{"formula": "CuSe2", "sg": "I-42m, No. 121", "case": "NSP calculation", "xc": "r2SCAN+rVV10", "V/N [A^3/atom]": 22.8, "experiment": "CuSe2 (Pnnm): volume 19.43 Å³/atom (diffraction)"}
{"formula": "CuPdF4", "sg": "C2/m", "xc": "r2SCAN meta-GGA", "V/N [A^3/atom]": 12.8}
{"formula": "Fe7Ga3", "sg": "C2/m, No. 12", "xc": "r2SCAN meta-GGA", "V/N [A^3/atom]": 12.3}
{"formula": "MnIn15Te8S16", "sg": "Cm", "xc": "HSEsol", "V/N [A^3/atom]": 31.0}
{"formula": "Ba2P3Pa", "sg": "C2/m, No. 12", "xc": "r2SCAN meta-GGA", "V/N [A^3/atom]": 30.1}
{"formula": "PbPt2Te3", "sg": "P-3m1, No. 164", "xc": "r2SCAN+rVV10", "V/N [A^3/atom]": 25.8}
{"formula": "Al2CaF2O8Sr5", "sg": "Fmm2, No. 42", "xc": "r2SCAN meta-GGA", "V/N [A^3/atom]": 13.8}
{"formula": "PPd3Sn2", "sg": "Cmc21, No. 36", "xc": "r2SCAN meta-GGA", "V/N [A^3/atom]": 18.2}
{"formula": "C8IrSc15", "sg": "P3m1, No. 156", "xc": "r2SCAN meta-GGA", "V/N [A^3/atom]": 17.4}
{"formula": "Ga3Th2Zn", "sg": "Fmmm, No. 69", "xc": "r2SCAN+rVV10", "V/N [A^3/atom]": 22.0}
{"formula": "In2Se6Zn3", "sg": "Cm, No. 8", "xc": "r2SCAN+rVV10", "V/N [A^3/atom]": 25.2}
{"formula": "COsV2", "sg": "P63/mmc, No. 194", "xc": "r2SCAN meta-GGA", "V/N [A^3/atom]": 11.4}